Calculated properties

α-nitrogen (N)
functional: LDA
remark: doubtful
hole mass (harmonic mean over directions): 6.240 m_e

ordered Al₀.₅Ga₁.₅O₃ (space group R3, #146), (0001)-plane biaxial strain: +2%
functional: LDA
hole mass (harmonic mean over directions): 1.581 m_e

SrSbVO5 (space group P-1), -1% biaxial strain in the (100) plane
functional: r²SCAN
hole mass (harmonic mean over directions): 1.460 m_e
energy relative to the unstrained cell: 0.864 meV/atom
mean in-plane stress, positive in tension: -0.618 GPa

C₆H₉GaF₃NO (space group P2₁/c, #14)
functional: vdW-DF-C09
hole mass (harmonic mean over directions): 2.822 m_e

LiNbO2 (space group P63/mmc)
functional: TASK
hole mass (harmonic mean over directions): 0.640 m_e

C₆H₁₃ClN₂ (space group Cmc2₁, #36), pressure: 1 GPa
functional: r²SCAN+D3(BJ)
remark: doubtful: two programs disagree under rVV10
hole mass (harmonic mean over directions): 6.391 m_e

BaBi₂PdO₅ (barium bismuth palladium oxide) (space group P4/mbm, #127)
functional: mTASK
hole mass (harmonic mean over directions): 1.141 m_e
median energy of the optical transitions: 5.801 eV

C₈H₆I₄ (space group P1̄, #2), pressure: 4.5 GPa
functional: rVV10
hole mass (harmonic mean over directions): 0.769 m_e

3R-MoSe₂ (space group R3m, #160)
functional: rev-vdW-DF2
hole mass (harmonic mean over directions): 0.973 m_e
experimental value: MoSe2 (P63/mmc): hole mass 0.6 m_e (monolayer, 80 K, micro-ARPES)

Tl2MnF4 (space group I4/mmm)
functional: N12
hole mass (harmonic mean over directions): 1.359 m_e
largest spin moment on one atom: 4.509 μB

RbKAuAs (space group P21/m)
functional: HSE06
remark: doubtful
hole mass (harmonic mean over directions): 1.716 m_e

C₈H₆Te₂ (space group P2₁/c, #14)
functional: PBEsol+D3(BJ)
remark: doubtful
hole mass (harmonic mean over directions): 1.322 m_e